First-principles data

Task: estimate the r2SCAN result for tetragonal La5In3O [I4/mcm].
Answer: net magnetization 0.00 μB per atom

Q: What does r²SCAN+rVV10 give for the (0001) surface of RbZr4N5 [R-3m]?
A: The work function φ is 2.51 eV.

Task: estimate the r²SCAN+U result for monoclinic Ti19V4O48 [Cm].
Answer: mass density 4.17 g/cm^3 and formation energy with respect to competing phases 39 meV per atom

Q: What does r²SCAN+U give for orthorhombic CrNbMo2O10 [Pmc21]?
A: The net magnetization is 0.00 μB per atom.

Q: What does HSE06+D3 give for rhombohedral Bi2Te3 [R-3m]?
A: The computed smallest direct gap is 0.63 eV, the computed E_g (with SOC) is 0.17 eV, the mass density is 8.21 g/cm^3 and the formation energy with respect to competing phases is -64 meV per atom.
When it is measured, the smallest direct gap is 0.18 eV, the band gap is 0.15 eV (rhombohedral tetradymite, spectroscopy) and the density is 7.7 g/cm³ (300 K).

Q: What does r2SCAN give for triclinic Gd3CuO6 [P-1]?
A: The mass density is 7.85 g/cm^3, the formation energy with respect to competing phases is 14 meV per atom and the atomization energy per atom is 6.27 eV per atom.

Q: What does r2SCAN give for orthorhombic ZrNbGa4 [Cmcm]?
A: The atomic volume is 16.9 Å^3/atom.

Q: What does r2SCAN give for orthorhombic La6Zn2O6Te2Se3 [Imm2]?
A: The net magnetization is 0.00 μB per atom.